DFT results

AlB2-type CrB2, +2.25% biaxial strain in the (11-20) plane, other dimensions held | vdW-DF2 | N(E) within ~0.2 eV of EF: 0.614 states/eV per atom | Fermi velocity averaged over the Fermi surface: 2.890 10⁵ m/s | degree of spin polarisation around EF: 56.07 % | largest local spin magnetic moment μ_spin: 1.864 μB; vs experimental value: CrB2 (P6/mmm): ordered moment = 0.5 μB (for Cr, in a cycloidal order, by neutron scattering, on a very thin sample)
Ca2SeH2 (space group I4/mmm) | SCAN0 | theoretical E_gap: 3.94 eV
CdHg2S2Se (space group Cmc21) | M06 | theoretical E_gap: 1.55 eV
O1-NiO2, -0.75% uniaxial strain along [1-100] | rev-vdW-DF2 | theoretical E_gap: 0.73 eV